Computed values

When orthorhombic TaCo3 (space group Fmmm, orthorhombic) is calculated with EAM (force field), the cell volume per atom is 12.3 Å^3/atom. In the lab, TaCo3 (Pm-3m) shows a volume of 12.36 Å³/atom (diffraction).
When tetragonal KLiMgS2 (space group I-4m2, tetragonal) is calculated with PBEsol, the cell volume per atom is 21.7 Å^3/atom.
We ran GFN1-xTB (tight binding) on rhombohedral Sn5Ge2Si3 (space group R3m, rhombohedral) (at a pressure of 1 GPa) and found that its cell volume per atom is 27.0 Å^3/atom.
When orthorhombic KRbF4 (space group Cmmm, orthorhombic) is calculated with PET-MAD-S 1.6 (machine-learned potential), the cell volume per atom is 17.8 Å^3/atom.
We ran r²SCANh on rhombohedral MgCd2Zn2O5 (space group R3m, rhombohedral) and found that its cell volume per atom is 13.4 Å^3/atom.
When Pb2Zn2BiSbF2 (space group P4mm) is calculated with HSE06, the cell volume per atom is 22.5 Å^3/atom.
When cubic Sn4BN3 (space group Pm-3m, cubic) is calculated with HSE06, the cell volume per atom is 13.7 Å^3/atom.
When InAl2P2Sb (space group Cm) is calculated with PBEsol, the cell volume per atom is 24.6 Å^3/atom.
We ran SOGGA on orthorhombic V2B3 (space group Cmcm, orthorhombic) (under uniaxial strain of +3% in the [100] direction) and found that its cell volume per atom is 8.3 Å^3/atom. As measured, unstrained V2B3 (Cmcm) has a volume of 8.41 Å³/atom (diffraction).
We ran r²SCAN on tetragonal Cs3AuI2 (space group I4/mmm, tetragonal) and found that its cell volume per atom is 56.0 Å^3/atom.
When rhombohedral FrLuSe2 (space group R-3m, rhombohedral) is calculated with r²SCAN, the cell volume per atom is 32.1 Å^3/atom.
When triclinic AgMnInSe3 (space group P1, triclinic) is calculated with HSE06, the cell volume per atom is 27.5 Å^3/atom.
When triclinic Au2S2IBr (space group P1, triclinic) is calculated with rVV10, the cell volume per atom is 27.3 Å^3/atom.
When Mg4ZrSnO8 (space group P2/m) is calculated with MACE-MPA-0 (machine-learned potential), the cell volume per atom is 11.8 Å^3/atom.
We ran HSE06 on rhombohedral Sn3C (space group R-3m, rhombohedral) and found that its cell volume per atom is 22.6 Å^3/atom.
We ran GAM on Hf4RhZn (space group P4/mmm) and found that its cell volume per atom is 19.5 Å^3/atom.